{"formula": "V2NAs", "sg": "#194", "case": "(11-20) slab, slab thickness = 4.6 Å", "xc": "r²SCAN", "work function φ [eV]": 4.51}
{"formula": "GeS", "sg": "P3m1", "case": "sheet, 5 layers", "xc": "EV93", "remark": "doubtful", "work function φ [eV]": 5.67, "experiment": "GeS (Pnma): work function 5.32 eV (photoemission)"}
{"formula": "ZrTi3Nb3", "case": "(001) film, film thickness ~15 Å, plane indexed on the ordered lattice, Hf replacing the outermost Zr atoms", "xc": "OFR2", "work function φ [eV]": 3.41}
{"formula": "RuPtNi3Al5", "sg": "#99", "case": "(110) slab, slab thickness = 8.4 Å", "xc": "HSE12", "work function φ [eV]": 4.88}
{"formula": "Hf2RuSi2", "sg": "P4/mbm", "case": "(100) surface, 12.5 Å film", "xc": "HSE06", "work function φ [eV]": 4.19}
{"formula": "MoRuGe4", "sg": "#11", "case": "(100) slab, slab thickness = 6.3 Å", "xc": "OFR2", "work function φ [eV]": 4.56}
{"formula": "MgWRh2", "sg": "#123", "case": "(110) slab, slab thickness = 8.1 Å", "xc": "MS-PBEl", "work function φ [eV]": 4.50}
{"formula": "Cu2In2Sb", "sg": "#12", "case": "(100) slab, slab thickness = 12.8 Å", "xc": "HSE06", "work function φ [eV]": 4.07}
{"formula": "Pt3Cu2", "sg": "R-3m", "case": "(0001) surface, 10.8 Å film", "xc": "r²SCAN", "remark": "doubtful", "work function φ [eV]": 5.74}
{"formula": "BaYCo4P4", "sg": "#123", "case": "(101) slab, slab thickness = 10.6 Å", "xc": "r²SCAN", "work function φ [eV]": 4.41}
{"formula": "YCo2Ge2", "sg": "#129", "case": "(100) slab, slab thickness = 8.0 Å", "xc": "HSEsol", "work function φ [eV]": 4.18}
{"formula": "MnCo4", "sg": "#87", "case": "(110) slab, slab thickness = 7.7 Å", "xc": "r2SCAN+rVV10", "work function φ [eV]": 4.60}